Simulation summary

Compound & Space group & measured & Theory & Bulk modulus [GPa] \\
\hline
bismuthinite (Bi2S3) & Pnma & bulk modulus = 36.6 GPa (pressure-volume equation of state) & PBEsol, Reuss's bound, as under hydrostatic pressure & 36 \\